First-principles data

- SrCa2In2Ge in Cmcm, (010) slab, 11.7 Å slab: HISS (remark: doubtful: it includes the strain energy of another functional's geometry) surface energy 0.42 J/m2
- In5Ga2As7 in R3m, neutral arsenic vacancy defect (site 3 of 7), 42 atoms/cell: r²SCAN+D3(BJ)-ATM (remark: doubtful: the moment doesn't fit the electron count, so bands are partly filled on this k-mesh) calculated gap between filled and empty levels 0.000 eV
- CuFeCoGe2 in Pmma: vdW-DF2 energy of formation 0.05 eV/atom
- In2GaP2Sb in Cm, (010) surface, 6.3 Å film: r²SCAN surface energy 0.62 J/m2
- Ir2Co3 in I4/mmm, iron substitutional on iridium, 1 of 10 replaced: HSE (remark: doubtful: the cells may be in different spin or electronic states, so their differences needn't come from the stated change) density of states within about 0.4 eV of the Fermi level 0.520 states/eV per atom, spin polarisation near the Fermi level -22.99 %, net spin moment of the cell 38.37 μB
- TlCdSbBr6 in P312: MACE-MPA-0+D3(BJ) (machine-learned potential) shear modulus (Hill average) 4.89 GPa, Young's modulus (Hill average) 13.72 GPa, elastic constant C11 40.10 GPa, elastic constant C12 28.79 GPa, elastic constant C13 20.96 GPa, elastic constant C33 19.78 GPa
- La2Al2Se in R-3m: SevenNet-0 (machine-learned potential) shear modulus (Hill average) 25.92 GPa, Young's modulus (Hill average) 69.18 GPa, elastic constant C11 103.2 GPa, elastic constant C12 54.19 GPa, elastic constant C13 54.64 GPa, elastic constant C33 93.78 GPa
- orthorhombic CuGeO3, ruthenium substitutional on germanium, 25% Ru substitution: r²SCAN (remark: not the ground state; doubtful: the moment doesn't fit the electron count, so bands are partly filled on this k-mesh) net spin moment of the cell 3.691 μB, largest spin moment on one atom 0.645 μB
- LaPt in Cmcm: r²SCAN lattice constant a 3.991 Å, lattice constant b 11.18 Å, lattice constant c 4.532 Å; vs experimental value: a = 3.974, b = 11.037, c = 4.558 Å (on the paper's own axes)
- MnAg3Se4 in I-42m: HSE largest spin moment on one atom 3.857 μB
- MgPd2Ag6 in C2/m, (100) slab, 11.5 Å slab: r²SCAN mean distance to the nearest neighbour 2.803 Å, distance between the film's outermost nuclei 10.75 Å, shortest distance between two atoms 2.773 Å
- Zr4RuAlC2 in P-6m2, germanium substitutional on carbon, 1 of 8 replaced: r²SCAN lattice constant a 3.336 Å, lattice constant c 14.12 Å, mean distance from the doped site to its 6 nearest neighbours 2.512 Å, change in volume per atom 3.336 %
- Zn3S2Se in P3m1, bismuth substitutional on selenium, 1 of 4 replaced: GGA-PBEsol (remark: doubtful: the moment doesn't fit the electron count, so bands are partly filled on this k-mesh) net spin moment of the cell 0.556 μB, largest spin moment on one atom 0.120 μB
- ordered Hf0.5Ti0.5S2 in C2/m, two-dimensional structure, 3L: HSE06+D3 calculated smallest direct gap 1.188 eV
- Fe4PtPd2Ni3 in P4mm, cobalt substitutional on iron (site 4 of 4), 25% Co substitution: BEEF-vdW density of states within about 0.4 eV of the Fermi level 0.951 states/eV per atom, spin polarisation near the Fermi level -55.14 %, net spin moment of the cell 12.77 μB, largest spin moment on one atom 2.799 μB
- SrSn5Te6 in C2/m: SevenNet-0 (machine-learned potential) (remark: without LO-TO splitting) top optical phonon 123 cm-1
- ordered In0.4Ga0.6As0.6Sb0.4 in Cm: PET-OMat-S (machine-learned potential) volume 28.5 Å³/atom
- Y3Sc2 in C2/c, (001) surface, 12.4 Å film: r²SCAN calculated band gap 0.00 eV
- MoPd4 in R-3m, neutral Pd vacancy (next to 12 Pd), 35-atom cell, Pd-rich: PET-OMat-S (machine-learned potential) defect formation energy 1.31 eV
- Sr2HfPtO6 in C2/m, indium substitutional on hafnium, 1 of 4 replaced: SCAN+rVV10 (remark: doubtful) net spin moment of the cell 0.924 μB
- γ-TeO2, bromine substitutional on oxygen (next to 1 Te), 1 of 16 replaced: DFT-LDA calculated gap between filled and empty levels 0.271 eV
- Ba2CdS3 in Pnma, phosphorus substitutional on sulfur (site 1 of 3), 1 of 24 replaced: r²SCAN net spin moment of the cell 1 μB, largest spin moment on one atom 0.517 μB
- ordered AgAlS0.5Te1.5 in C2, phosphorus substitutional on sulfur, 1 of 6 replaced: r²SCAN calculated widest gap near the Fermi level 1.554 eV, calculated gap between filled and empty levels 0.000 eV
- Sn4Bi2P in R-3m, (10-11) slab, 11.0 Å slab: GGA-PBEsol density of states within about 0.2 eV of the Fermi level 0.465 states/eV per atom